* B2NAs (space group R3m): GFN1-xTB (tight binding) average volume per atom 9.7 A^3/atom
* Ga3Sb2As (space group I-4m2): DFT-PBEsol E_f -0.16 eV atom⁻¹
* CdSeSn2Te2 (space group P3m1, no. 156): PET-OMat-S (machine-learned potential) lowest zone-centre optic mode frequency (negative when imaginary) 41.70 cm^-1
* ordered Sn0.25Si0.75O2 (space group Cmmm, no. 65), Cmm2 ordering: hybrid DFT (HSE06) calculated bandgap energy 5.36 eV
* S2SnZn (space group P-6m2, no. 187): DFT (LDA) (remark: doubtful: the gap is so narrow that the bands may be inverted) orientationally averaged effective hole mass (harmonic average) 0.575 m_0
* BiK6O8Sb (space group P2, no. 3): DFT-PBE average electron effective mass 0.57 m_0
* half-Heusler HfNiSi: GW (G0W0@PBEsol) calculated bandgap energy 1.24 eV
* ordered AlP0.5As0.5 (space group R3m, no. 160), -1% uniaxial deformation along [1-100]: GW (G0W0@PBE) calculated bandgap energy 1.94 eV
* YAlO3 (space group R3m): HSE06@PBE calculated lowest direct band-gap energy E_dir 3.712 eV
* ordered WS1.5Se0.5, freestanding sheet, -1.5% uniaxial strain along the shortest lattice vector: HSE06@PBE (remark: doubtful) IP 5.49 eV
* GeS, freestanding sheet, +0.75% uniaxial strain along the shortest lattice vector: HSE06@PBE calculated lowest direct band-gap energy E_dir 2.626 eV
* Rb3K3NiO4 (space group P63mc): PBE+U average volume per atom 20.8 A^3/atom
* O4WZn, freestanding sheet, biaxially strained in plane by -1%: DFT-PBEsol ⟨dNN⟩ 1.847 Å, vertical height h between the lowest and highest atoms 4.489 Å, smallest first-neighbour distance of zinc 1.932 Å, longest Zn–neighbour distance in the first coordination sphere 1.973 Å
* MnHfO2Br2 (space group Pmm2), +1.2% uniaxial strain along [010]: rev-vdW-DF2 longest Mn–neighbour distance in the first coordination sphere 2.510 Å, average Poisson strain -0.349 %
* Cd3PSb (space group Pmm2, no. 25), -0.5% (001) biaxial strain: DFT-PBEsol a-axis lattice constant 4.272 Å, b lattice parameter 4.524 Å, unit-cell parameter c 6.746 Å, ρ 6.240 g/cc, ⟨dNN⟩ 2.705 Å, smallest first-neighbour distance of cadmium 2.640 Å
* cubic GeTe (space group Fm-3m, no. 225): DFT-PBE average volume per atom 27.1 A^3/atom; vs measured: volume 27.16 Å³/atom (diffraction)
* CuGeIn2O6 (space group P-6m2, no. 187): MACE-MPA-0 (machine-learned potential) lowest zone-centre optic mode frequency (negative when imaginary) 68.79 cm^-1
* GaP (space group P-6m2, no. 187): PW91 average DOS within approximately ±0.2 eV of the Fermi level 0.375 states/eV per atom, mean carrier speed at the Fermi energy 10.51 10⁵ m/s, energy relative to wurtzite 511.2 meV per atom
* CdHgZn2S4 (space group P3m1): PBE+D3 average electron effective mass 0.12 m_0
* ordered GeZr0.5Ti0.5O4 (space group P2, no. 3), +1.5% (001) biaxial strain: DFT (r2SCAN) longest Ge–neighbour distance in the first coordination sphere 1.983 Å, (001) out-of-plane strain -1.801 %
* KO2Sb (space group R-3m, no. 166): SevenNet-0 (machine-learned potential) C44 22.10 GPa, Poisson's ratio (Voigt–Reuss–Hill average) 0.276, longitudinal wave velocity of the polycrystalline aggregate 4.435 km/s, transverse sound velocity vt of the polycrystalline aggregate 2.468 km/s, Debye temperature from elastic wave velocities 318.4 K
* Fe5Pd (space group P-3m1, no. 164): DFT-PBEsol average DOS within approximately ±0.2 eV of the Fermi level 1.056 states/eV per atom, near-EF spin polarization -57.49 %, largest on-site spin moment 2.781 μ_B
* RhSi (space group P21/c, no. 14), -1% (100) biaxial strain: PET-OMAD-S (machine-learned potential) average volume per atom 12.8 A^3/atom; vs measured: unstrained RhSi (P21/c): volume 13.04 Å³/atom (diffraction)
* S8Se2Sn4Ti (space group P3m1, no. 156): rev-vdW-DF2 (remark: doubtful: the gap is so narrow that the bands may be inverted) orientationally averaged effective hole mass (harmonic average) 0.568 m_0
* Ge2As2S2Te3 (space group Cm): DFT (r2SCAN) E_f -0.01 eV atom⁻¹
* CaZrPd4P4 (space group C2/m), +1% biaxial strain in the (100) plane: LAK calculated bandgap energy 0.00 eV
* MoZrN2 (space group P-6m2): DFT-PBEsol ρ 8.350 g/cc, ⟨dNN⟩ 2.177 Å, a-axis lattice constant 2.976 Å, unit-cell parameter c 5.578 Å, mean distance between the molybdenum site and the 6 closest atoms 2.138 Å
* PdTe2, freestanding sheet, biaxially strained in plane by +1%: MACE-MPA-0 (machine-learned potential) lowest zone-centre optic mode frequency (negative when imaginary) 46.21 cm^-1
* ordered PdNiGe0.5Si1.5 (space group Pm, no. 6), +0.75% uniaxial deformation along [001]: DFT-PBE average volume per atom 14.1 A^3/atom
* N2TiV (space group P-6m2, no. 187), at 4 GPa: DFT-PBEsol average DOS within approximately ±0.2 eV of the Fermi level 0.510 states/eV per atom, mean carrier speed at the Fermi energy 2.999 10⁵ m/s
* KLaO2 (space group P63/mmc, no. 194): SevenNet-0 (machine-learned potential) average volume per atom 22.3 A^3/atom; vs measured: KLaO2 (R-3m): volume 18.49 Å³/atom (diffraction)
* ordered Cd0.75Zn0.25S (space group Pm, no. 6), +1% (001) biaxial strain: HSE06@PBE calculated lowest direct band-gap energy E_dir 2.186 eV